Calculated properties

Q: What does PET-OMAD-S (machine-learned potential) give for TaAs (I41md)?
A: The volume is 17.1 Å³/atom.

Q: What does MACE-MPA-0 (machine-learned potential) give for TiCu2Co2 (I4/mmm)?
A: The volume is 12.4 Å³/atom.

Task: estimate the DFT (r2SCAN) result for NbTa2Mo (Fm-3m).
Answer: volume 17.3 Å³/atom

Experiment gives unstrained GaN (P63mc) a volume of 11.52 Å³/atom (diffraction).
Q: What does PET-OMat-S (machine-learned potential) give for GaN (under uniaxial strain of +2.4% in the [1-100] direction)?
A: The volume is 11.9 Å³/atom.

Task: estimate the mBEEF result for Cu2InAlS4 (I-42m) (under uniaxial strain of -4.5% in the [001] direction).
Answer: volume 19.6 Å³/atom

Q: What does hybrid DFT (HSE06) give for ZnCd3SSe2Te (Cm) (under uniaxial strain of +1% in the [010] direction)?
A: The volume is 28.0 Å³/atom.

Task: estimate the optPBE-vdW result for Ba3SiO (Imma).
Answer: volume 31.1 Å³/atom

Task: estimate the rVV10 result for ZrHf2S2Se4 (P3m1).
Answer: volume 24.8 Å³/atom

Q: What does DFT (PBEsol) give for CoPdSi (P4/nmm)?
A: The volume is 12.4 Å³/atom.

Q: What does DFT (PBEsol) give for CaCu2Ga3 (P6/mmm)?
A: The volume is 16.4 Å³/atom.

Task: estimate the r2SCAN+rVV10 result for Sc2CH2 (P-3m1) (+1% biaxial strain in the (0001) plane).
Answer: volume 10.9 Å³/atom

Q: What does DFT (r2SCAN) give for Rb2LiLuF6 (Fm-3m)?
A: The volume is 15.1 Å³/atom.

Task: estimate the HISS result for ZnSnBi2 (I-42d) (under uniaxial strain of -0.75% in the [001] direction).
Answer: volume 34.0 Å³/atom

In the lab, InSb (F-43m) shows a volume of 34.12 Å³/atom (diffraction).
Q: What does DFT (r2SCAN) give for InSb?
A: The volume is 35.2 Å³/atom.

In the lab, CaPtGe (Pnma) at ambient pressure shows a volume of 19.59 Å³/atom (diffraction).
Task: estimate the SevenNet-0 (machine-learned potential) result for CaPtGe (Imm2) (at 4.5 GPa).
Answer: volume 19.4 Å³/atom

Q: What does DFT (r2SCAN) give for RbScC2O6 (R-3)?
A: The volume is 13.6 Å³/atom.